Rh2CoAl4 [P4/mmm]
functional: GGA-PBEsol
calculated E_gap: 0.00 eV

CV2 [P-3m1], [0001] axis strained uniaxially by -1.2%
functional: HSE
mean density of states in a window of roughly ±0.2 eV centred on EF: 0.317 states/eV per atom
avg. Fermi velocity vF: 2.898 10⁵ m/s
E_strained − E_unstrained: 2.318 meV atom⁻¹
σ (uniaxial, tension positive): -6.026 GPa

Ni3Co3Ga2 [Pmmm]
functional: PBEsol+SOC
mean density of states in a window of roughly ±0.2 eV centred on EF: 1.103 states/eV per atom
maximum atom-resolved spin moment: 1.423 Bohr magnetons
maximum absolute site-resolved orbital moment m_orb: 0.071 Bohr magnetons

RbTaP2O8 [C2/m], [001] axis strained uniaxially by +1%
functional: r²SCAN
remark: doubtful
average electron effective mass: 1.33 m_0

cotunnite HfO2 [Pnma], -1.5% biaxial strain in the (001) plane
functional: GGA-PBEsol
calculated E_gap: 3.20 eV
observed: unstrained HfO2 (amorphous): band gap 5.7 eV (electron energy loss spectroscopy)

Sr5PbSe6 [P-31m], in the Sr5PbTe6 lattice
functional: DFT-LDA
calculated Eg^dir: 2.346 eV

Ba6Au3Sb2As [C2/c]
functional: GGA-PBEsol
V/N: 32.1 Å^3/atom

ScHf2VC4 [P2/m], -1.5% (010) biaxial strain
functional: PBEsol+DMFT
max. long-lived d moment (PM state): 0.063 Bohr magnetons
maximum short-time (τ = 0) d-shell moment: 1.696 Bohr magnetons
quasiparticle mass enhancement: 1.047

In3GaO [Pm-3m]
functional: MACE-MPA-0 (machine-learned potential)
E_f: -0.35 eV per atom

Rh5Pt [P-62m]
functional: r²SCAN-L
E_f: 0.04 eV per atom

HgAl4Sb4Te [R3m]
functional: GGA-PBEsol
calculated E_gap: 0.81 eV

Sr4Au3Sb [I4/mmm]
functional: GGA-PBEsol
V/N: 27.9 Å^3/atom

Fe3Co2Ni5 [P3m1]
functional: EAM (force field)
lowest zone-center optical phonon frequency (negative if imaginary): 35.37 cm-1

AgBGeO4 [I-4]
functional: GGA-PBEsol
remark: doubtful
harmonic average of the effective mass of holes over crystal directions: 2.985 m_0

Hf3Ga3Al2 [Pmmm], in the Ti3Ga3Al2 lattice
functional: HSE
B0: 186 GPa

Cr2PtB2 [Immm], in the Cr2NiB2 lattice
functional: HSE
calculated E_gap: 0.00 eV

Ba4SnCl10 [I4/m]
functional: BLYP
calculated E_gap: 4.13 eV

CsPo [F-43m]
functional: PET-MAD-S 1.6 (machine-learned potential)
remark: without LO-TO splitting
top zone-centre optical mode: 50 cm-1

Cd2Ta2O7 [C2/m]
functional: SG4
V/N: 15.6 Å^3/atom
observed: Cd2Ta2O7 (Fd-3m): volume 12.71 Å³/atom (diffraction)

Ag4Zn2TiGeSe8 [C2]
functional: SevenNet-0 (machine-learned potential)
E_f: -0.46 eV per atom

Mg2SnS4 [I-42m]
functional: r²SCAN
C33: 43.12 GPa
C44: 24.79 GPa
Voigt-Reuss-Hill Poisson ratio ν_VRH: 0.303
vL (polycrystal): 4.261 km s⁻¹
transverse elastic wave velocity in the polycrystal: 2.264 km s⁻¹
θD from the mean sound velocity: 256.4 K

Pb2CoPO6 [Fm-3m]
functional: PBEsol+DMFT
max. long-lived d moment (PM state): 3.763 Bohr magnetons
maximum short-time (τ = 0) d-shell moment: 3.791 Bohr magnetons

metallic silver [Im-3m]
functional: SCAN+rVV10
mean density of states in a window of roughly ±0.2 eV centred on EF: 0.270 states/eV per atom
avg. Fermi velocity vF: 14.31 10⁵ m/s

ZnV2O4 [I41/amd], +3% biaxial strain in the (100) plane, other dimensions held
functional: BEEF-vdW
calculated E_gap: 0.00 eV

AgCu3Zn4 [P4/mmm], +1.5% uniaxial strain along [001]
functional: GGA-PBEsol
mean density of states in a window of roughly ±0.2 eV centred on EF: 0.261 states/eV per atom

In2Ga3Al3As8 [P3m1], -0.8% (10-10) biaxial strain
functional: HSE
unit-cell edge length c: 26.68 Å
density ρ: 4.853 g cm⁻³
mean nearest-neighbor separation: 2.468 Å
shortest Al nearest-neighbour distance: 2.456 Å
maximum first-shell bond length around aluminum: 2.482 Å

neptunium diarsenide [Cmce]
functional: r²SCAN
E_f: -0.94 eV per atom

SrSn3Ti4O12 [Amm2], [010] axis strained uniaxially by -0.5%
functional: r²SCAN
maximum first-shell bond length around tin: 2.353 Å
⟨ε⊥⟩: 0.292 %

SnAsSe [Pnna], in the GeAsSe lattice
functional: r²SCAN+rVV10
harmonic average of the effective mass of holes over crystal directions: 0.452 m_0

NiCo3Ag3Cu [P-4m2]
functional: LAK
mean density of states in a window of roughly ±0.2 eV centred on EF: 0.709 states/eV per atom
spin polarisation in the vicinity of the Fermi level: -68.34 %
maximum atom-resolved spin moment: 2.051 Bohr magnetons

Al2P4N3As3 [Amm2]
functional: HSE06+D3(BJ)
calculated E_gap: 0.00 eV

Sn2S3Se, 2D sheet
functional: HSEsol
CBM depth below vacuum: 5.09 eV